compound & symmetry & case & method & result & experiment \\
\hline
Cd3Zn3S4Se2 & P3m1 & - & PBE & a 4.081 Å; unit cell dimension c 20.14 Å & - \\
NbSnS2Se2 & P3m1 & neutral S interstitial, 24-atom cell & PBE+D3(BJ) & greatest distance moved by any host atom 2.399 Å & - \\
3R-MoSSe & - & sheet, 4L & PET-MAD-S 1.6+D3(BJ) (machine-learned potential) & cleaving energy 0.50 J m⁻² & - \\
Be3La2As4 & P-6m2 & - & rSCAN & density of states within about 0.4 eV of the Fermi energy 0.176 states/eV per atom & - \\
Sn$_2$GeTe$_3$Se$_3$ & - & sheet & PBE & E$_f$ -0.11 eV atom⁻¹ & - \\
monoclinic VW$_2$Si$_6$(010) slab & No. 12 & 6.7 Å thick & PBEsol & mean nearest-neighbour (NN) spacing 2.515 Å; film thickness (nucleus to nucleus) 4.604 Å; minimum distance between any two atoms 2.481 Å & - \\
tetragonal MgZnO$_2$(001) slab & No. 141 & 4.3 Å thick & SevenNet-l3i5 (machine-learned potential) & surface energy per unit area 0.69 J m⁻² & - \\
Cd3HgSTeSe2 & Cm & - & PBEsol & atomic volume 28.8 Å^3/atom & - \\
tetragonal HfZrC$_2$ & No. 123 & - & PBEsol & density of states within about 0.4 eV of the Fermi energy 0.156 states/eV per atom; E$_{mix}$ (ref. ZrC and HfC, both Fm-3m) 4.454 meV/atom & - \\
NiCr2O4 & Fd-3m & neutral Cr-on-Ni antisite, 28-atom cell & WC & density of states within about 0.4 eV of the Fermi energy 0.543 states/eV per atom; degree of spin polarisation around E$_F$ 48.95 %; net spin magnetisation per cell 14.32 Bohr magnetons; largest single-site spin moment (m$_{max}$) 3.123 Bohr magnetons & - \\
NiCu2Al3 & - & (10-10) film, about 7 Å thick ({211} on the underlying cubic axes), with Sn for the outermost Al & PBEsol & density of states within about 0.2 eV of the Fermi energy 0.305 states/eV per atom & - \\
rhombohedral Lu$_2$O$_3$ & No. 167 & - & MACE-MPA-0+D3(BJ) (machine-learned potential) & atomic volume 13.3 Å^3/atom & Lu2O3 (I213): volume 14.02 Å³/atom (diffraction) \\
orthorhombic Cd$_3$SeTe$_2$(100) slab & No. 44 & 4.5 Å thick & HSE06@PBE & electron affinity 3.21 eV & - \\
TiH & Fm-3m & neutral H vacancy, 54-atom cell, H-rich & PET-OMat-S (machine-learned potential) & ΔE$_f$ 0.75 eV & - \\
YLuN2 & P4/mmm & - & PBE & atomic volume 14.0 Å^3/atom & - \\
monoclinic Ti$_2$NbAl$_9$ & No. 12 & Sn substitutional on Al (Sn$_{\mathrm{Al}}$) (site 1 of 4), 1 of 18 replaced & PET-OMat-S (machine-learned potential) & substitutional energy 0.86 eV & - \\